First-principles data

crystal, space group, case, functional, remark, result, experiment
NiAs-type NiBi, "P6_3/mmc, No. 194", [0001] axis strained uniaxially by -2%, DFT (PBEsol), -, volume per atom 18.8 Å³ per atom, -
Co4HfZrSi4, "Cmmm, No. 65", -, PW91, doubtful: it includes the strain energy of another functional's geometry, ΔH_f -0.75 eV atom⁻¹, -
CeYCo4Si4, C2/m, +2% biaxial strain in the (001) plane, DFT-LDA, -, volume per atom 14.5 Å³ per atom, -
rock-salt NbC, "Fm-3m, No. 225", -, SevenNet-l3i5 (machine-learned potential), -, B_0 297 GPa, bulk modulus = 300 GPa (room-temperature experiment of Brown et al. 1966)
Sr2SnRuO6, "P4/mmm, No. 123", -, DFT (r2SCAN), -, theoretical bandgap 0.00 eV, -
ilmenite-type SnMnO3, -, under an applied pressure of 7.5 GPa, DFT (PBEsol), -, a-axis lattice constant 5.307 angstrom; c-axis lattice parameter 14.03 angstrom; mass per unit volume 6.455 g/cc; average nearest-neighbor distance ⟨d_NN⟩ 2.037 angstrom; shortest Mn–neighbor distance in the first coordination shell 2.056 angstrom; maximum distance from Mn to its first-shell neighbors 2.259 angstrom, "SnMnO3 (R-3) at ambient pressure: a = 5.359, c = 14.505 Å (diffraction)"
Ba2PbSn3O9, "P4/mmm, No. 123", under an applied pressure of 10 GPa, PET-MAD-S 1.6 (machine-learned potential), -, volume per atom 13.2 Å³ per atom, -
ScTaO4, "P-4m2, No. 115", -, GW (G₀W₀@PBE), -, theoretical smallest direct gap 4.343 eV, -
Al4B3P7, "Cm, No. 8", (001) plane strained biaxially by -0.5%, PET-OMAD-S+D3(BJ) (machine-learned potential), -, E(ε) − E(0) 0.531 meV atom⁻¹; mean in-plane stress σ_∥ (positive = tensile) -1.104 GPa, -
Lu8CoIn3, "P6_3mc, No. 186", -, DFT (PBE), -, volume per atom 25.5 Å³ per atom, -
ordered Mg0.75Zn0.25O, "C2/m, No. 12", (001) plane strained biaxially by -1.2%, vdW-DF-C09, doubtful, harmonic average of the effective mass of holes over crystal directions 1.221 m0, -
NaTlSe2, "I-4m2, No. 119", -, DFT (PBEsol), -, theoretical bandgap 0.00 eV, -
HfMoSe2Te2, -, 2D sheet, HSEsol, -, theoretical bandgap 0.00 eV, -
ordered Hf0.75Zr0.25N, "Cmmm, No. 65", (001) plane strained biaxially by +2%, DFT (PBE), -, DOS within ~0.2 eV of E_F 0.333 states/eV per atom; E(ε) − E(0) 14.15 meV atom⁻¹; mean in-plane stress σ_∥ (positive = tensile) 9.404 GPa, -
Li2ZrWO6, "R3, No. 146", -, HSE06@PBE, -, theoretical bandgap 5.05 eV, -
BaGe, Cmcm, +1% uniaxial strain along [100], DFT (PBE), -, maximum distance from Ge to its first-shell neighbors 2.680 angstrom; mean transverse normal strain -0.306 %, -
GeZrN2, P-6m2, -, WC, -, Fermi velocity averaged over the Fermi surface 2.586 10⁵ m/s, -
K6PbNiO5, "P-1, No. 2", -, DFT (r2SCAN), -, max. atomic spin moment m_s 1.510 Bohr magnetons, -
HfSeO, -, sheet, RPBE, doubtful, electron affinity (EA) 2.51 eV, -
Al3B2P2As3, R3m, -1% biaxial strain in the (11-20) plane, DFT (PBE), -, harmonic average of the effective mass of holes over crystal directions 0.295 m0; E(ε) − E(0) 2.451 meV atom⁻¹; mean in-plane stress σ_∥ (positive = tensile) -2.104 GPa, -
HgZn2PBi, P4mm, -, r2SCAN+rVV10, doubtful, DOS within ~0.2 eV of E_F 0.287 states/eV per atom, -
Pb3Ti2SnO9, "Cm, No. 8", "[001], [010] shear strain component = +4.5%", optB86b-vdW, -, harmonic average of the effective mass of holes over crystal directions 0.574 m0, -
CoNiAs2, "P-3m1, No. 164", [11-20] axis strained uniaxially by -0.8%, PET-MAD-S 1.6 (machine-learned potential), -, lowest zone-center optical phonon frequency (negative if imaginary) 122.4 cm-1, -
ordered Sn0.5Si0.5O2, "P-3m1, No. 164", -, SevenNet-0 (machine-learned potential), -, c44 17.50 GPa; ν (Hill average) 0.380; aggregate compressional wave velocity V_P 7.171 km s⁻¹; transverse wave speed c_T in a polycrystalline solid 3.160 km s⁻¹; Debye temperature Θ_D from the average sound velocity 376.2 K, -
half-Heusler LuNiBi, F-43m, -, DFT (PBEsol), -, volume per atom 20.9 Å³ per atom, -
AgCu2Al, "P3m1, No. 156", -, PBE+D3, -, theoretical bandgap 0.00 eV, -
Bi2Sb2Se3Te3, Cm, at 1.5 GPa, PBE+D3(BJ), -, a-axis lattice constant 19.32 angstrom; unit cell dimension b 4.169 angstrom; c-axis lattice parameter 7.223 angstrom; mass per unit volume 7.372 g/cc; average nearest-neighbor distance ⟨d_NN⟩ 2.906 angstrom; shortest Bi–neighbor distance in the first coordination shell 2.854 angstrom, -
Pb2HfTiO6, "P4mm, No. 99", -, DFT (PBE), -, ΔH_f -2.44 eV atom⁻¹, -
FeTi2S2Se2, "C2/m, No. 12", under an applied pressure of 20 GPa, DFT (PBE), -, volume per atom 14.3 Å³ per atom, -
rock-salt MgTe, -, -, PBE+D4, -, B_0 49 GPa, -
Ni3TeO6, "R3, No. 146", in the ferromagnetic phase, DFT (PBE), doubtful: it includes the strain energy of another functional's geometry, ΔH_f -0.71 eV atom⁻¹, "Ni3TeO6 (R3): formation enthalpy = -1265 kJ/mol, or -1.311 eV/atom (powder, 298 K, transpiration vapour pressure)"
ZrSeTe, -, "2D sheet, -2% in-plane biaxial strain", DFT (PBE), -, theoretical bandgap 0.00 eV, -